3C-SiC (F-43m), uniaxial strain ε = -2.4% along [110]
functional: DFT-r2SCAN
electron effective mass: 0.29 m₀
expt.: unstrained SiC (zincblende, F-43m): electron mass = 0.31 m_e

ZnTe (F-43m), under 0.5 GPa
functional: WC
theoretical direct band gap: 1.241 eV
expt.: ZnTe (F-43m) at ambient pressure: band gap = 2.3 eV (300 K)

NiAs-type ScTe, +2.4% [0001] uniaxial strain, lateral dimensions fixed
functional: DFT-PBEsol
near-Fermi-level density of states (DOS, window half-width ≈ 0.2 eV): 0.835 states/eV per atom
average Fermi velocity: 3.281 10⁵ m/s
polarization-averaged intraband plasma energy: 3.211 eV
bare in-plane plasma frequency ω_p,ab: 2.971 eV
free-carrier plasma energy in the c direction: 3.644 eV
direction-averaged ρλ: 16.90 10⁻¹⁶ Ω m²

SrPbF4 (P4/mmm)
functional: PET-OMAD-S (machine-learned potential)
Debye temperature derived from elastic moduli: 263.5 K

rock-salt SrS (Fm-3m)
functional: r2SCANh
theoretical direct band gap: 3.936 eV
expt.: smallest direct gap = 4.83 eV (NaCl type, single crystal, 2 K, direct gap at X point)

TaW3 (Cmmm)
functional: rev-vdW-DF2
lowest optical phonon frequency at Γ (imaginary shown as negative): 92.90 cm⁻¹

NaCl-type CaSe, under 1.5 GPa
functional: revPBE+D3(BJ)
electron effective mass: 0.35 m₀

wurtzite ZnO (P63mc), at 8 GPa
functional: PBE+D3
theoretical direct band gap: 0.823 eV
expt.: ZnO (wurtzite, P63mc) at ambient pressure: band gap = 3.44 eV (single crystal, 10 K, photoluminescence)

Hf3Ge (Pm-3n)
functional: DFT-PBE
mean atomic volume: 20 Å³ per atom

wurtzite AlN (P63mc)
functional: PBEsol on HSE06 bands + spin-orbit coupling
isotropically averaged electron mobility μ_e at 300 K: 807.0 cm²/(V s)
μ_e in the basal plane at 300 K: 935.0 cm²/(V s)
μ_e,∥c (300 K): 551.1 cm²/(V s)
directionally averaged electron mobility in the plane of the applied strain at T = 300 K: 935.0 cm²/(V s)
electron mobility μ_e normal to the strain plane at 300 K: 551.1 cm²/(V s)
μ_h (300 K, directional average): 68.83 cm²/(V s)
expt.: electron mobility = 425 cm²/(V s), electron mobility = 426 cm²/(V s), hole mobility = 14 cm²/(V s) (wurtzite, 300 K, intrinsic)

AlBP2 (P3m1)
functional: DFT-PBEsol
Debye temperature derived from elastic moduli: 688.4 K

diamond-cubic Ge, under 2 GPa
functional: DFT (LDA)
mean atomic volume: 22 Å³ per atom
expt.: Ge (Fd-3m) at ambient pressure: volume = 22.63 Å³/atom (diffraction)

Nb2AlC MAX phase (P63/mmc)
functional: DFT-r2SCAN
E_f: -0.6 eV atom⁻¹

ZrTiNb2N4 (I-4m2)
functional: DFT-PBEsol
lowest optical phonon frequency at Γ (imaginary shown as negative): 139.7 cm⁻¹

In (I4/mmm), under 1 GPa
functional: AM05
in-plane ρ_0 × λ (⊥ c): 6.529 10⁻¹⁶ Ω m²
out-of-plane (c-axis) ρλ product: 7.360 10⁻¹⁶ Ω m²

cubic AlP
functional: DFT-PBEsol
directionally averaged lattice thermal conductivity κ_L at 300 K: 84.80 W/(m K)
mean κ_lat of the monoisotopic crystal at T = 300 K: 84.80 W/(m K)
expt.: thermal conductivity = 90 W/(m K) (zincblende, 298 K)

CsNa3F4 (Pm-3m)
functional: DFT-PBEsol
mean high-frequency relative permittivity: 2.082
n_avg (long-wavelength limit, mean over directions): 1.443
birefringence (n_e − n_o): 0.000

cubic CsCaBr3
functional: DFT-PBEsol
electron effective mass: 0.33 m₀

IrCu (P4/mmm)
functional: DFT (LDA)
elastic modulus C13: 252.3 GPa
elastic modulus C33: 269.3 GPa
elastic modulus C44: 134.1 GPa
isotropic Poisson ratio (VRH): 0.367
v_L (polycrystal): 4.746 km s⁻¹
v_t (polycrystal): 2.175 km s⁻¹

Zr4CN3 (Pm-3m)
functional: DFT-r2SCAN
bulk resistivity at room temperature: 16 uOhm cm

LaLiGe (P63mc)
functional: DFT-r2SCAN
remark: doubtful
near-Fermi-level density of states (DOS, window half-width ≈ 0.2 eV): 0.077 states/eV per atom

Al4Sb3As (P-43m)
functional: DFT (LDA)
empirically estimated Vickers hardness: 5.188 GPa
v_L (polycrystal): 4.992 km s⁻¹
v_t (polycrystal): 2.844 km s⁻¹
Debye temperature derived from elastic moduli: 314.6 K

TaNbCN (P3m1), in the unit cell of TaMoCN
functional: DFT-r2SCAN
near-Fermi-level density of states (DOS, window half-width ≈ 0.2 eV): 0.456 states/eV per atom
average Fermi velocity: 4.449 10⁵ m/s

KSnAs (P63mc)
functional: PET-OMAD-S (machine-learned potential)
mean atomic volume: 31 Å³ per atom
expt.: volume = 31.21 Å³/atom (diffraction)